TaNbN2 (P-62m, #189)
functional: r²SCAN
remark: doubtful: it includes the strain energy of another functional's geometry
formation energy per atom: -1.37 eV/atom

Au2AgSn (P-6m2, #187)
functional: PBE+D3(BJ)
formation energy per atom: 0.06 eV/atom

Cd2SeTe (P-4m2, #115)
functional: LDA
formation energy per atom: -0.44 eV/atom

Al4P3As (Amm2, #38)
functional: WC
remark: doubtful: it includes the strain energy of another functional's geometry
formation energy per atom: -0.55 eV/atom

ScYGa2N4 (R3m, #160)
functional: GGA-PBE
formation energy per atom: -0.81 eV/atom

MoN (molybdenum mononitride) (P6_3/mmc, #194)
functional: PET-MAD-S 1.6 (machine-learned potential)
formation energy per atom: -0.51 eV/atom
experimental value: MoN (phase not stated): formation enthalpy = -70 kJ/mol

Cs4HfZrI12 (R-3m, #166)
functional: WC
remark: doubtful: it includes the strain energy of another functional's geometry
formation energy per atom: -1.66 eV/atom

CoCu3 (P-6m2, #187)
functional: optB88-vdW
remark: doubtful: it includes the strain energy of another functional's geometry
formation energy per atom: 0.10 eV/atom

In4Se3S (P-6m2, #187)
functional: PET-OMAD-S+D3(BJ) (machine-learned potential)
formation energy per atom: -0.46 eV/atom

PbSrZr2O6 (Amm2, #38)
functional: r²SCAN
formation energy per atom: -3.18 eV/atom

KAlZr2O6 (Amm2, #38)
functional: LDA
formation energy per atom: -3.14 eV/atom

PtPd3Si4 (R3)
functional: AM05
remark: doubtful: it includes the strain energy of another functional's geometry
formation energy per atom: -0.48 eV/atom

SbNbP2Cl2 (P-6m2, #187)
functional: LDA
formation energy per atom: -0.30 eV/atom

LaSc2S4Cl (P4/mmm, #123)
functional: GGA-PBEsol
formation energy per atom: -1.96 eV/atom

Ge3Ga2Se6 (R3m)
functional: MS2
remark: doubtful: it includes the strain energy of another functional's geometry
formation energy per atom: -0.29 eV/atom

Hf2Ta3MoC6 (Cm, #8)
functional: GGA-PBE
formation energy per atom: -0.65 eV/atom

Bi2SbGaTe6 (Cm, #8)
functional: rev-vdW-DF2
formation energy per atom: -0.17 eV/atom

Sc3GaN4 (Pm-3m, #221)
functional: GGA-PBE
formation energy per atom: -1.39 eV/atom

YAsSe2Te2 (P-6m2, #187)
functional: r²SCAN+SOC
remark: doubtful: it includes the strain energy of another functional's geometry
formation energy per atom: -0.60 eV/atom

Mn3Co3Ge2 (Amm2)
functional: GGA-PBEsol
remark: doubtful: it includes the strain energy of another functional's geometry
formation energy per atom: -0.09 eV/atom

WMo7N8 (Cm, #8)
functional: MACE-MPA-0 (machine-learned potential)
remark: doubtful
formation energy per atom: -0.36 eV/atom

Mg2SbTe2 (P6_3/mmc, #194)
functional: LDA
remark: doubtful: it includes the strain energy of another functional's geometry
formation energy per atom: -0.28 eV/atom

BP (P-6m2)
functional: GGA-PBE
formation energy per atom: 0.87 eV/atom
experimental value: BP (phase not stated): formation enthalpy = -27.6 kcal/mol, or -0.598 eV/atom (298 K, crystalline, fluorine bomb calorimetry)

WZrTi2Si8 (Amm2)
functional: LDA
remark: doubtful: it includes the strain energy of another functional's geometry
formation energy per atom: -0.52 eV/atom

SbBP2 (P3m1, #156)
functional: PET-MAD-S 1.6 (machine-learned potential)
formation energy per atom: 0.14 eV/atom

WMoTe4 (Pm, #6)
functional: PBE+D3(BJ)
formation energy per atom: -0.18 eV/atom

ScInN2 (P4/mmm)
functional: r²SCAN
formation energy per atom: -1.03 eV/atom

MgLa2O4 (I4/mmm, #139)
functional: WC
remark: doubtful: it includes the strain energy of another functional's geometry
formation energy per atom: -3.22 eV/atom

Sn4S3Se (Cmmm, #65)
functional: PET-OMat-S (machine-learned potential)
formation energy per atom: -0.42 eV/atom

NbCl5 (niobium(V) chloride) (I4/m, #87)
functional: optB88-vdW
remark: doubtful: it includes the strain energy of another functional's geometry
formation energy per atom: -1.42 eV/atom
experimental value: NbCl5 (C2/m): formation enthalpy = -797.7 kJ/mol (at 298 K)

PdNiSi2 (Pmn2_1, #31)
functional: PET-OMat-S (machine-learned potential)
formation energy per atom: -0.45 eV/atom

TaTiC (P3m1, #156)
functional: PET-OMat-S (machine-learned potential)
formation energy per atom: -0.63 eV/atom